* Ag<sub>6</sub>BiPS<sub>6</sub> in R3: PET-OMAD-S (machine-learned potential) elastic constant C<sub>44</sub> 8.52 GPa, ν<sub>H</sub> 0.406, polycrystalline longitudinal elastic wave velocity v<sub>l</sub> 2.845 km s⁻¹, transverse acoustic velocity v<sub>T</sub> in polycrystalline form 1.132 km s⁻¹, Debye temperature Θ<sub>D</sub> from the average sound velocity 138.4 K
* NaZnCdInS<sub>4</sub> in P1, P1-ordered, unlike-pair fraction 80%: MACE-MPA-0 (machine-learned potential) bulk modulus B 40 GPa
* Hf<sub>2</sub>FeCd in P4/mmm: PET-OMat-S (machine-learned potential) formation enthalpy -0.13 eV per atom
* ordered HgS<sub>0.5</sub>Te<sub>0.5</sub> in I-42d: LDA shear modulus (VRH average) 14.89 GPa, E<sub>Hill</sub> 41.33 GPa, elastic constant C<sub>11</sub> 71.42 GPa, elastic constant C<sub>33</sub> 73.14 GPa, elastic constant C<sub>44</sub> 23.00 GPa, transverse acoustic velocity v<sub>T</sub> in polycrystalline form 1.360 km s⁻¹
* ordered Sn<sub>0.5</sub>Ge<sub>0.5</sub>Si<sub>2</sub>C<sub>2</sub> in Cm, under an applied pressure of 3 GPa: r²SCAN lattice parameter along the a axis 17.28 angstrom, b lattice parameter 3.239 angstrom, unit cell dimension c 4.760 angstrom, crystal density 4.549 g/cm³, mean distance to the closest neighbouring atom 1.951 angstrom, smallest first-neighbour distance of silicon 1.851 angstrom
* Y<sub>2</sub>Cu<sub>2</sub>In in P4/mbm, under uniaxial strain of +1.6% in the [110] direction: GGA-PBEsol density of states within about 0.2 eV of the Fermi energy 0.768 states/eV per atom, energy relative to the unstrained structure 1.276 meV/atom, σ (uniaxial, tension positive) 1.268 GPa
* BaLaAlO4 in I4mm: HSE computed E<sub>g</sub> 4.26 eV
* CsAgO in I4/mmm, using the CsAuO cell parameters: PET-OMAD-S (machine-learned potential) shear modulus (VRH average) 12.12 GPa, E<sub>Hill</sub> 31.68 GPa, elastic constant C<sub>11</sub> 50.35 GPa, elastic constant C<sub>12</sub> 23.41 GPa, elastic constant C<sub>13</sub> 13.23 GPa, elastic constant C<sub>33</sub> 47.74 GPa
* TiSi<sub>3</sub>O<sub>8</sub> in P2/m, (001) biaxial strain, ε = +0.5%: optB88-vdW orientationally averaged effective hole mass (harmonic average) 1.575 mₑ, energy relative to the unstrained structure 0.624 meV/atom, ⟨σ<sub>∥</sub>⟩ (tension positive) 2.291 GPa
* VSi in P213: r²SCAN+rVV10 mean atomic volume 13.0 A^3/atom
* moganite (SiO2) in C2/c, +1.5% shear strain between [010] and [001]: r²SCAN orientationally averaged effective hole mass (harmonic average) 3.092 mₑ, energy relative to the unstrained structure 0.127 meV/atom, shearing stress 0.199 GPa
* CrRu<sub>3</sub> in Pm-3m: r²SCAN bulk modulus B 319 GPa
* CuIn<sub>6</sub>Sb<sub>2</sub> in P-62m: revTPSS (remark: doubtful: it includes the strain energy of another functional's geometry) formation enthalpy 0.04 eV per atom
* S (elemental sulfur) in Cmcm, under an applied pressure of 4.5 GPa: rev-vdW-DF2 orientationally averaged effective hole mass (harmonic average) 0.348 mₑ
* SnPt4S3Se7 in P3m1: rev-vdW-DF2 formation enthalpy -0.38 eV per atom
* RbVS<sub>2</sub> in R-3m: GGA-PBEsol polycrystalline longitudinal elastic wave velocity v<sub>l</sub> 4.630 km s⁻¹, transverse acoustic velocity v<sub>T</sub> in polycrystalline form 2.197 km s⁻¹, Debye temperature Θ<sub>D</sub> from the average sound velocity 267.2 K
* Sc3CoAg2 in P4/mmm: MACE-MPA-0 (machine-learned potential) shear modulus (VRH average) 34.50 GPa, E<sub>Hill</sub> 90.64 GPa, elastic constant C<sub>11</sub> 119.2 GPa, elastic constant C<sub>12</sub> 50.47 GPa, elastic constant C<sub>13</sub> 68.90 GPa, elastic constant C<sub>33</sub> 116.3 GPa
* InAl<sub>2</sub>BSb<sub>4</sub> in P-4m2: GGA-PBEsol mean atomic volume 27.5 A^3/atom
* cubic strontium tin oxide in Pm-3m, (111) biaxial strain, ε = +3%: GLLB-SC (remark: doubtful) orientationally averaged effective hole mass (harmonic average) 1.337 mₑ
* Zr<sub>3</sub>NbAl<sub>2</sub>C<sub>2</sub> in P-6m2: MACE-MPA-0 (machine-learned potential) mean atomic volume 16.6 A^3/atom
* V<sub>5</sub>Se<sub>2</sub>S<sub>2</sub> in C2/m, (001) biaxial strain, ε = +2.4%: PET-OMat-S (machine-learned potential) mean atomic volume 15.6 A^3/atom
* Zr<sub>2</sub>Te in Cmcm, (010)-plane biaxial strain: +3%, cell clamped out of plane: r²SCAN+SOC density of states within about 0.2 eV of the Fermi energy 0.631 states/eV per atom
* Mg3GaSn4 in Pmmm: SevenNet-l3i5 (machine-learned potential) (remark: without LO-TO splitting) top zone-centre optical mode 171 cm-1
* ordered PtS<sub>0.75</sub>Se<sub>0.25</sub>Te in P3m1: r²SCAN+rVV10 (remark: doubtful) density of states within about 0.4 eV of the Fermi energy 0.499 states/eV per atom
* AlInGa2PSb3 in P1, P1 order with 83% unlike pairs: PET-MAD-S 1.6 (machine-learned potential) mean atomic volume 28.1 A^3/atom
* rock salt silver monofluoride: LDA mean atomic volume 13.8 A^3/atom [experimental value: volume 14.89 Å³/atom (diffraction)]
* Ti<sub>2</sub>SnS<sub>3</sub>Se<sub>3</sub> in P3m1, under uniaxial strain of -1% in the [1-100] direction: r²SCAN+rVV10 density of states within about 0.2 eV of the Fermi energy 0.135 states/eV per atom, energy relative to the unstrained structure 0.883 meV/atom, σ (uniaxial, tension positive) -1.261 GPa
* Y<sub>3</sub>Ru<sub>2</sub>Zn<sub>4</sub> in C2/m, (001) biaxial strain, ε = +2%: r²SCAN lattice parameter along the a axis 11.07 angstrom, b lattice parameter 4.218 angstrom, unit cell dimension c 8.432 angstrom, crystal density 6.812 g/cm³, mean distance to the closest neighbouring atom 2.669 angstrom, smallest first-neighbour distance of yttrium 2.876 angstrom
* YZnPb in P6<sub>3</sub>/mmc: rMS-RPBEl computed E<sub>g</sub> 0.00 eV
* MnRh<sub>5</sub>Cu<sub>2</sub> in I4/mmm: r²SCAN density of states within about 0.2 eV of the Fermi energy 1.101 states/eV per atom, near-E<sub>F</sub> spin polarization 39.67 %, largest local spin magnetic moment μ<sub>spin</sub> 3.706 Bohr magnetons
* C<sub>4</sub>H<sub>12</sub>F<sub>4</sub>O<sub>2</sub>S<sub>2</sub>Sn<sub>2</sub> in P-1, under an applied pressure of 6 GPa: HSE06+BSE E<sub>b</sub>^exc of the direct-exciton ground state 0.977 eV, spectral position of the lowest-energy bright exciton 4.061 eV, n at 589 nm including e–h interaction 2.063
* NbMn2Te6 in C2/m, -1.6% biaxial strain in the (010) plane: HSEsol magnetization M 0.68 μB per atom